Computed values

PBE0 predicts that 1T-titanium diselenide has a calculated smallest valence-to-conduction band separation at the same k-point of 1.10 eV. When TiSe2 (P-3c1) is measured, the band gap is 0.15 eV (film, 1 layer, 10 K, ARPES). optB86b-vdW gives PbCrO4 (space group P21/c) an isotropic shear modulus of 21.8 GPa, an effective isotropic Young modulus Y of 57.2 GPa, an isotropic Poisson's ratio of 0.313, an elastic stiffness coefficient c$_{11}$ of 111 GPa, an elastic stiffness coefficient c$_{12}$ of 23.5 GPa and an elastic stiffness coefficient c$_{13}$ of 32.2 GPa. BEEF-vdW predicts that cementite-type Pd$_3$Si has a lattice parameter a of 5.934 Å, a lattice constant b of 7.674 Å and a c-axis length of 5.324 Å. Experimentally, it has a = 5.735, b = 7.555, c = 5.26 Å (diffraction, on the paper's own axes). DFT-PBE gives covellite copper monosulfide (remark: the same as without the splitting, since it is a metal in PBE) a highest vibrational frequency at Γ including longitudinal-transverse optical splitting of 428 1/cm. r²SCAN+D3 predicts that triclinic potassium tetraborate (space group P-1, #2) has an average volume per atom of 11.7 Å³/atom. In the lab, it shows a volume of 11.92 Å³/atom (diffraction). CAM-B3LYP predicts that filled skutterudite Ru4CeP12 (at the r2SCAN geometry) has a calculated band gap E$_g$ of 2.03 eV. In experiments on it, the band gap is 0.08 eV (filled skutterudite, NMR). DFT (LDA) gives filled skutterudite LaOs$_4$Sb$_{12}$ a ΔE$_f$ of -0.21 eV per atom. DFT-HSE06 predicts that NiB (space group Cmcm) has a lattice parameter a of 2.871 Å, a lattice constant b of 7.355 Å and a c-axis length of 2.967 Å. Experiment gives NiB (Cmcm) a = 2.925, b = 7.396, c = 2.966 Å (diffraction, on the paper's own axes). r²SCAN+D3 gives orthorhombic LuFeO$_3$ (space group Pnma, #62) (remark: in its own antiferromagnetic order) a net spin moment of 0.00 μ_B/atom. Measurements on it find a saturation moment per atom of 0.0108 μB (orthoferrite, in a saturating field, weak ferromagnetic moment of canted antiferromagnet). rev-vdW-DF2 predicts that orthorhombic Ba$_2$YInTe$_5$ (space group Cmc2$_1$, #36) has an average volume per atom of 36.0 Å³/atom. As measured, it has a volume of 35.49 Å³/atom (153 K, diffraction). BEEF-vdW gives hexagonal tetraphosphorus decaoxide a ΔE$_f$ of -1.90 eV per atom. In the lab, it shows a formation enthalpy of -2.2091 eV/atom (hexagonal, single crystal, 298.15 K, relative to white phosphorus). r²SCAN with independent particles and HSE06's gap predicts that zinc-blende boron phosphide (geometry: r2SCAN) has a high-frequency relative permittivity of 8.02. Experimentally, it has an electronic permittivity of 8.6 (zincblende). r²SCAN+D4 gives CaF2 (space group Fm-3m) a highest vibrational frequency at Γ including longitudinal-transverse optical splitting of 478 1/cm and a longitudinal-optical (LO) phonon frequency at the Brillouin zone center of 478 1/cm. Experiment gives CaF2 (Fm-3m) a zone-centre LO phonon of 474 cm⁻¹ (fluorite, 100 K). optB88-vdW predicts that cotunnite-type lead(II) bromide (space group Pnma, #62) has a ΔE$_f$ of -0.95 eV per atom. In the lab, it shows a formation enthalpy of -277.4 kJ/mol, or -0.9584 eV/atom (298 K). r²SCANh predicts that beta-K2SO4-type barium orthosilicate (geometry: r2SCAN) has a calculated band gap E$_g$ of 6.24 eV. AM05 predicts that gold has a longitudinal wave velocity v$_l$ of 3.26 km/s, a transverse speed of sound of 1.14 km/s and a θ$_{Debye}$ of 149 K. In experiments on it, the longitudinal speed of sound is 3200 m/s, or 3.2 km/s (typical value), the transverse speed of sound is 1.2 km/s (approximate) and the Debye temperature is 165 K (low-temperature value). PBE+U gives 3R-cuprous chromite an isotropic shear modulus of 59.1 GPa, an effective isotropic Young modulus Y of 157 GPa, an isotropic Poisson's ratio of 0.331, an elastic stiffness coefficient c$_{11}$ of 230 GPa, an elastic stiffness coefficient c$_{12}$ of 70.2 GPa and an elastic stiffness coefficient c$_{13}$ of 113 GPa. In experiments on CuCrO2 (R-3m), the C11 is 242 GPa (experimental value quoted from Aktas et al.). PBE0 predicts that monoclinic Tl$_2$Hg$_3$S$_4$ (space group C2/c, #15) has a ΔE$_f$ of -0.31 eV per atom. DFT-PBE predicts that lacunar spinel GaV$_4$Se$_8$ (space group F-43m, #216) has an average volume per atom of 20.6 Å³/atom. Measurements on it find a volume of 20.02 Å³/atom (diffraction). B3LYP predicts that orthorhombic Ga$_2$Sn$_2$S$_5$ (space group Pna2$_1$, #33) (geometry: r2SCAN) has a calculated band gap E$_g$ of 2.82 eV. In the lab, Ga2Sn2S5 (orthorhombic) shows a band gap of 2.14 eV. r²SCAN+rVV10 gives orthorhombic BaAg$_2$SnS$_4$ (space group I222, #23) an average volume per atom of 24.7 Å³/atom. Experiment gives BaAg2SnS4 (I222) a volume of 24.78 Å³/atom (diffraction). DFT (LDA) predicts that tetragonal zirconium dioxide (space group P4$_2$/nmc, #137) has an average volume per atom of 10.8 Å³/atom. In experiments on it, the volume is 11.13 Å³/atom (diffraction). r²SCAN+D4 gives MAX-phase V$_2$GeC a ΔE$_f$ of -0.56 eV per atom. DFT-r2SCAN predicts that cubic copper(I) nitride (space group Pm-3m, #221) has a cohesive energy E$_{coh}$ of 3.88 eV per atom.